Mg2HgZnSe4 (space group No. 8), (010) face, 4.2 Å thick film; PBEsol; surface energy: 0.3 J/m²
MoNiSi (space group No. 216), (110) face, 5.9 Å thick film; PBE; density of states within about 0.2 eV of the Fermi level: 0.796 states/eV per atom; spin polarisation near the Fermi level: 44.68 %; largest spin moment on one atom: 0.611 μB
β-lead monoxide; rVV10; hole mass (harmonic mean over directions): 2.066 m_e
InN (space group F-43m), (110) surface, 10.7 Å film; PW91; calculated band gap: 0.4 eV; vs measured: bulk InN (zincblende, F-43m): band gap = 0.61 eV (direct)
tetragonal zirconium oxysulfide, (100) face, 14.4 Å thick film; r2SCAN+D3(BJ); surface energy: 1.3 J/m²
Ga (space group Cmce); PBEsol; lattice constant a: 4.498 Å; lattice constant b: 7.646 Å; lattice constant c: 4.511 Å; density: 5.970 g/cm³; mean distance to the nearest neighbour: 2.495 Å; shortest distance between two atoms: 2.495 Å; vs measured: a = 4.52 Å (A11, 293 K, on the paper's own axes), density = 5.91 g/cm³ (alpha (A11))
Y3In3Al2N8 (space group Cm); SevenNet-0+D3(BJ) (machine-learned potential); volume: 12 Å³ per atom
SnSSe (space group No. 6), two-dimensional crystal, 1 monolayer; HSE06@PBE; ionization energy: 6.6 eV
AlCu (space group No. 123), point defect V_{Cu}[0], supercell size: 32 atoms; PBEsol; density of states within about 0.4 eV of the Fermi level: 0.293 states/eV per atom
α-trititanium pentoxide, (001) face, 5.0 Å thick film; PBEsol; surface energy: 1.0 J/m²
TiCrSb2 (space group No. 164); r2SCAN (remark: doubtful: it includes the strain energy of another functional's geometry); formation energy: -0.3 eV per atom
AuAlTe2 (space group R3m), (11-20) surface, 4.5 Å film; vdW-DF-cx (remark: doubtful: it includes the strain energy of another functional's geometry); surface energy: 0.2 J/m²
YSc2In2N5 (space group No. 44), (010) face, 4.7 Å thick film; PET-OMAD-S+D3(BJ) (machine-learned potential); surface energy: 1.5 J/m²
zirconium orthosilicate (space group No. 150); HSE06; calculated band gap: 6.3 eV; vs measured: ZrSiO4 (body-centred tetragonal, I41/amd): band gap = 6.5 eV (approximate experimental value)
WMoO6 (space group No. 99), point defect Ta_{W}, on 1 of 4 sublattice sites; rev-vdW-DF2 (remark: doubtful: it includes the strain energy of another functional's geometry); substitution energy: -0.9 eV
ZrMoTi6S16 (space group Immm); PBE; mean distance from Mo to its 6 nearest neighbours: 2.419 Å
CdZn3O4 (space group No. 6); HSE06@PBE; calculated widest gap near the Fermi level: 1.937 eV; calculated gap between filled and empty levels: 1.937 eV; vs measured: CdZn3O4 (alloy, P63mc): band gap = 2.46 eV (film, near-band-edge luminescence)
MnVO4 (space group No. 65); RPBE; formation energy: -2.0 eV per atom
SnGe3 (space group No. 156), point defect V_{Ge}[0] (site 2 of 9), supercell size: 36 atoms; revTPSS; density of states within about 0.4 eV of the Fermi level: 0.230 states/eV per atom
HfSeTe (space group No. 156); PBE; density of states within about 0.2 eV of the Fermi level: 0.203 states/eV per atom; mean Fermi velocity: 4.161 10⁵ m/s
InGaSe2 (space group P63mc), sheet, 1 layer; optB88-vdW (remark: doubtful); electron affinity: 4.6 eV
Au3CuIn2, thin film exposing the (110) face, t ≈ 8 Å, outermost In atoms replaced with Ga; r2SCAN+SOC; density of states within about 0.2 eV of the Fermi level: 0.341 states/eV per atom
Ti2SnN3Br (space group No. 123); PBEsol (remark: without LO-TO splitting); highest zone-center phonon: 522 cm⁻¹
NaCl-type tin(II) telluride, (001) face, 12.8 Å thick film; HSEsol (remark: doubtful: the step to a band edge, which was taken from another method's bands, may not hold here); calculated smallest direct gap: 0.864 eV; vs measured: bulk SnTe (NaCl type, Fm-3m): band gap = 0.3 eV